Calculated properties

1. YCaSe$_2$ [R-3m, no. 166]: r2SCAN meta-GGA density of states N(E) averaged over approximately E$_F$ ± 0.4 eV 0.356 states/eV per atom, relative energy vs. P4/mmm ordering -2.133 meV atom⁻¹
2. AgNa2Cl3 [P-3m1]: DFT-LDA electron effective mass 0.36 m₀
3. SrCaPd2Cd4Si2 [C2]: DFT (PBEsol) formation enthalpy -0.39 eV atom⁻¹
4. WTi$_2$S$_2$Se$_4$ [P3m1, no. 156]: r2SCAN+D3(BJ) calculated band gap E$_g$ 0.00 eV
5. C$_8$H$_7$SbO$_2$ [P2$_1$, no. 4]: HSE06+D3(BJ) calculated band gap E$_g$ 3.19 eV
6. C$_8$H$_{26}$Al$_2$N$_4$ [P-1, no. 2], pressurized to 1.5 GPa: evGW0@r2SCAN calculated band gap E$_g$ 6.40 eV
7. Li$_4$TeO$_5$ [I4/m, no. 87]: DFT (PBEsol) electron effective mass 0.68 m₀
8. NbNi4 [R-3m]: HSE06 hybrid DFT (remark: doubtful: the cell isn't fully relaxed) density of states N(E) averaged over approximately E$_F$ ± 0.2 eV 0.462 states/eV per atom, DOS spin polarization near E$_F$ -26.48 %, highest spin moment of any atom 0.938 μ_B
9. GaInO$_3$ II: DFT (PBEsol) atomic volume 11.5 Å³ per atom; vs experiment: volume 11.42 Å³/atom (diffraction)
10. Pb$_6$STe$_5$ [C2/m, no. 12], +1% isotropic strain within the (010) plane: GLLB-SC electron effective mass 0.16 m₀
11. La2Pd4As3Sb [P-4m2]: r2SCAN meta-GGA volumetric mass density 8.493 g/cm³, mean NN distance 2.687 Å, a-axis length 4.460 Å, c-axis length 10.32 Å, ⟨d$_{NN}$⟩ (La site, 18-fold coordination) 3.458 Å
12. ordered AlAs$_{0.8}$Sb$_{0.2}$ [I-4, no. 82], uniaxial [001] strain of +1.5%: DFT-LDA calculated smallest direct gap 1.547 eV
13. GeAsS$_3$ [C2/m, no. 12]: DFT-LDA (remark: doubtful) orientationally averaged effective hole mass (harmonic average) 1.150 m₀
14. Au$_8$Rh [I4/mmm, no. 139]: PET-OMat-S (machine-learned potential) (remark: without LO-TO splitting) highest Γ-point phonon frequency 142 cm-1
15. Mg3Cu4Sn [I4/mmm], on the lattice of Mg3Cu4Al: PET-OMat-S (machine-learned potential) bulk elastic modulus 102 GPa
16. SnIn$_2$Au$_4$Ca [R-3m, no. 166]: SOGGA formation enthalpy -0.32 eV atom⁻¹
17. ZnCl2, sheet: DFT-LDA minimum optical phonon frequency ω$_{min}$ at the Γ point (imaginary modes negative) 132.4 cm-1
18. CdBeSeTe [P-4m2, no. 115]: r2SCAN meta-GGA atomic volume 25.4 Å³ per atom
19. Hf$_2$PbBaO$_6$ [Pmm2, no. 25]: HSE06 hybrid DFT calculated smallest direct gap 4.965 eV
20. Sn$_4$AlCu$_3$Ca$_2$ [P-4m2, no. 115]: r2SCAN meta-GGA formation enthalpy -0.34 eV atom⁻¹
21. wurtzite InSb [P6$_3$mc, no. 186], uniaxial [0001] strain of -1.2%: HSE12s atomic volume 34.6 Å³ per atom; vs experiment: unstrained InSb (F-43m): volume 33.85 Å³/atom (diffraction)
22. MnCo4Fe4 [I4/mmm]: DFT (PBEsol) (remark: doubtful) density of states N(E) averaged over approximately E$_F$ ± 0.2 eV 1.426 states/eV per atom, DOS spin polarization near E$_F$ -11.04 %, Voigt–Reuss–Hill shear modulus 150.5 GPa, Hill Young's modulus E$_H$ 350.1 GPa, elastic constant C$_{11}$ 415.2 GPa, elastic constant C$_{12}$ 0.35 GPa
23. BaPd2Si [P63/mmc]: PET-OMAD-S (machine-learned potential) atomic volume 22.1 Å³ per atom
24. CsBH2F2 [P1]: DFT-LDA relative energy vs. Imm2 ordering -20.94 meV atom⁻¹